MgAl2Si10O24 (P1) was studied in r2SCAN, where its heat of formation equals -3.0 eV atom⁻¹.
Within r2SCAN, Pd2Sn3 (P63/mmc) is found to have a modulus of elasticity in shear of 34 GPa and an elastic modulus (E) of 90 GPa.
MgBeH4 (Pnma) was studied in HSE06, where its computed smallest valence-to-conduction band separation at the same k-point equals 5.48 eV.
Within r2SCAN+rVV10, W(NH3)O3 (Pc) is found to have a volume per atom of 9 Å^3/atom.
Within RPBE, NaHg2 (P6/mmm) (compare: elements) is found to have a volume calculated with the RPBE functional of 28.84 Å^3/atom and a RPBE formation energy of -0.069 eV atom⁻¹. Experimentally, it has a volume of 23.58 Å³/atom (diffraction) and a formation enthalpy of -75.32 kJ/mol, or -0.2602 eV/atom (powder, calorimetry).
Within r2SCAN, neutral V(Cd) in CsCdP (Cmcm) is found to have a change in total supercell magnetisation on introducing a vacancy of 0.00 Bohr magnetons.
Cd9Te7Se2 (P-4m2) was studied in HSE06, where its computed smallest valence-to-conduction band separation at the same k-point equals 1.32 eV.
ordered BeGe0.5Si0.5N2 (Pmn21) was studied in r2SCAN (remark: no self-trapped carrier was found), where its STH binding energy equals 0.00 eV.
Within r2SCAN, the (0001) surface of CaNi5 (P6/mmm) is found to have an energy of hydrogen adsorption with the regularized-restored SCAN (r²SCAN) functional of -0.93 eV, an energy of sulfur adsorption with the regularized-restored SCAN (r²SCAN) functional of -2.73 eV and a difference in adsorption energies (H minus S) at the r²SCAN level of 1.80 eV.
Within r2SCAN, CuInHfS3 (Cmcm) is found to have a K_0 of 43 GPa.
Within HSE06 with spin-orbit coupling where it matters, over all directions, gahnite (zinc aluminate) is found to have an average electron effective mass of 0.38 m0.
Within r2SCAN, LuFe2P2 (I4/mmm) is found to have a mass density of 8.81 g cm⁻³, an E_hull (compound itself excluded from the hull) of 49 meV atom⁻¹, a cohesive energy per atom of 4.95 eV atom⁻¹ and an electronic DOS g(E_F) of 0.38 per eV per atom.
The (101) surface of SrCa2SnTe4 (Pmm2) was studied in r2SCAN, where its surface energy σ equals 0.3 J m-2.
Within HSE06, NaSr3SiS3 (Pban) is found to have a computed E_g of 1.5 eV.
Cs7MgTe5F23(010) (P-1) was studied in band alignment in G0W0 (on r2SCAN's bands) (remark: from the mean of two faces 1.5 eV apart), where its G₀W₀ ionization energy (IE) of the lowest-energy facet equals 5.82 eV and its EA (G0W0) equals 1.03 eV.
KPa2ZrP4 (R-3m) was studied in the learned potential PET-MAD, at its own relaxed structure and not DFT's, where its mean atomic volume of the MLFF-optimized structure equals 23.33 Å^3/atom, its MLIP formation energy (MLIP-relaxed structures) equals -1.404 eV atom⁻¹ and its machine-learned force field energy above the hull of competing phases at MLFF-optimised geometries equals 29 meV atom⁻¹.
CuPN2 (I-42d) was studied in r2SCAN+rVV10, where its mass density equals 5.35 g cm⁻³, its E_hull (compound itself excluded from the hull) equals -14 meV atom⁻¹ and its cohesive energy per atom equals 4.64 eV atom⁻¹.
Within r2SCAN+rVV10, In2Ge2O7 (Fd-3m) is found to have a heat of formation of -1.9 eV atom⁻¹.
ordered K0.5Na0.5Sr2Ti2TaN6 (P4/nmm) was studied in r2SCAN, where its E_hull (compound itself excluded from the hull) equals 39 meV atom⁻¹.
The (011) surface of BiBeO(PO4) (P21/c) was studied in r2SCAN, where its surface energy σ equals 0.5 J m-2.
copper silver selenide (AgCuSe) (Cmcm) was studied in HSE06, where its computed smallest valence-to-conduction band separation at the same k-point equals 0.68 eV and its computed SOC-corrected band gap equals 0.68 eV.
Pd2AuIn(111) (I4/mmm) was studied in r2SCAN, where its work function equals 4.5 eV.
Within HSE06, BeCN2 (Pna21) is found to have a computed smallest valence-to-conduction band separation at the same k-point of 7.18 eV.
Within r2SCAN, WTc3 (P63/mmc) is found to have a heat of formation of 0.1 eV atom⁻¹.